Computed values

Crystal, Space group, Case, experiment, Method, Remark, Result
MgLaSc2Pd4, #166, "substitutional titanium impurity at the scandium site (Ti_Sc), substitution level 1/8", -, r2SCAN meta-GGA, -, substitution energy E_sub 0.89 eV
Bi2Te2Se, #12, -, "Bi2Te2Se (alloy, R-3m): bulk modulus 38.3 GPa (synchrotron powder diffraction)", r2SCAN+D3(BJ), -, bulk modulus B 30 GPa
InAl5Te3Se3, Cm, -, -, r2SCAN+D3(BJ), -, calculated density 4.119 g/cm3; mean nearest-neighbor separation 2.533 Å; a 17.47 Å; lattice constant b 3.960 Å; lattice constant c 10.58 Å; β angle of the conventional unit cell 106.7 deg
MoWVReS8, Cm, -, -, r2SCAN+D3(BJ), -, mean separation ⟨d⟩ between tungsten and its 6 closest neighbors 2.395 Å; mean separation ⟨d⟩ between molybdenum and its 6 closest neighbors 2.398 Å
Pd6Ge2As, P-62m, "(10-10) surface, 5.9 Å film", -, rMS-RPBEl, -, density of electronic states g(E) within roughly 0.2 eV on either side of the Fermi level 0.460 states/eV per atom
inverse Heusler Mn2CoGa, F-43m, "Rh substituting for Co, 1 in 8", -, GGA-PBEsol, doubtful, substitution energy E_sub -0.32 eV
TaMo3S6Te2, Cm, -, -, rev-vdW-DF2, -, density of electronic states g(E) within roughly 0.4 eV on either side of the Fermi level 0.290 states/eV per atom
K2AuAgO4, #38, "(010) surface plane, film thickness 10.7 Å", -, DFT-LDA, -, E_vac − E_CBM 3.98 eV
Fr2AgSbCl6, #225, -, -, r2SCAN meta-GGA, -, a 10.76 Å
η-Ti4Cu2O, -, "substitutional molybdenum impurity at the titanium site (Mo_Ti) (16-fold site), substitution level 1/16", -, GGA-PBEsol, -, density of electronic states g(E) within roughly 0.4 eV on either side of the Fermi level 0.842 states/eV per atom; net spin magnetisation per cell 0.000 μB; maximum local spin moment 0.000 μB
baddeleyite-type TiO2, P21/c, "Sn substituting for Ti, 1 in 8", "undoped TiO2 (anatase, I41/amd): band gap 3.2 eV", HSE06 hybrid DFT, -, theoretical widest band gap in the vicinity of the Fermi level 4.045 eV; theoretical electronic gap between occupied and empty levels 4.045 eV
Ir2Rh, #164, "(0001) surface plane, film thickness 19.8 Å", -, r2SCAN meta-GGA, -, density of electronic states g(E) within roughly 0.2 eV on either side of the Fermi level 1.139 states/eV per atom
Cd2Si2P3As, C2, -, -, HSE06 hybrid DFT, -, theoretical widest band gap in the vicinity of the Fermi level 1.918 eV; theoretical electronic gap between occupied and empty levels 1.918 eV
NbS (niobium monosulfide), #164, "substitutional silver impurity at the niobium site (Ag_Nb), substitution level 1/18", -, GGA-PBEsol, -, density of electronic states g(E) within roughly 0.4 eV on either side of the Fermi level 0.564 states/eV per atom
MgCd3Te4, #25, "substitutional gallium impurity at the cadmium site (Ga_Cd) (site 1 of 2), substitution level 1/12", -, HSE06 hybrid DFT, -, theoretical widest band gap in the vicinity of the Fermi level 1.267 eV; maximum local spin moment 0.154 μB
Cd3Zn3S4Se2, #115, "substitutional phosphorus impurity at the selenium site (P_Se), substitution level 1/4", -, r2SCAN meta-GGA, "doubtful: the moment doesn't fit the electron count, so bands are partly filled on this k-mesh", net spin magnetisation per cell 0.874 μB; maximum local spin moment 0.286 μB